{"compound": "Fe2HfO6Pb", "space_group": "R32", "method": "DFT (r2SCAN)", "formation energy [eV atom⁻¹]": -1.98}
{"compound": "Hg2SeTe", "space_group": "P-4m2", "method": "PET-OMAD-S (machine-learned potential)", "cell volume per atom [Å³ per atom]": 31.7}
{"compound": "Zn2SiO4", "space_group": "I-42d", "method": "DFT (r2SCAN)", "cell volume per atom [Å³ per atom]": 11.4, "measured": "Zn2SiO4 (R-3): volume = 12.52 Å³/atom (diffraction)"}
{"compound": "CGe3", "space_group": "P-3m1", "method": "GFN1-xTB (tight binding)", "remark": "without LO-TO splitting", "highest optical phonon frequency at Γ [cm-1]": 536}